Mg2Hg2Se3Te (No. 115), ε_biax = +1.6% in the (100) plane, all other strains zero; r2SCANh; theoretical direct band gap 0.959 eV
β-cristobalite SiO2 (No. 122); BKS (force field) (remark: doubtful); volume 16.9 Å3/atom; vs experiment: SiO2 (P3221): volume = 13.03 Å³/atom (diffraction)
InGaAlPTe3 (Cm); DFT-LDA (remark: doubtful: differences from other cells or methods may come from unequal k-meshes, smearings or other settings); highest phonon frequency at q = 0 for the cell used in the calculation 386.2 1/cm
Ta3NbCN3 (No. 156); hybrid DFT (HSE06); electronic DOS in a window of about ±0.2 eV centered on the Fermi energy 0.248 states/eV per atom
Sn2Sb2Te5 (No. 8); PET-OMat-S (machine-learned potential); enthalpy of formation -0.18 eV per atom
LaHI2 (No. 194); rVV10; enthalpy of formation -1.59 eV per atom
HgNa2Cs2As2 (No. 166); hybrid DFT (HSE06) (remark: without LO-TO splitting); highest-frequency Γ mode without LO–TO splitting 237 1/cm
In2BAs2Sb (Imm2); DFT-LDA; volume 24.0 Å3/atom
rocksalt MgSe, [111] axis strained uniaxially by -3%; DFT (PBEsol); static εr 16.4
HgMg2Te3 (No. 9); DFT (r2SCAN); volume 34.3 Å3/atom
AlIrRuZr (No. 216); hybrid DFT (HSE06); lowest ω_opt(Γ) (< 0 if imaginary) 197.9 1/cm
Al3La2Si (No. 25); SevenNet-0 (machine-learned potential); enthalpy of formation -0.59 eV per atom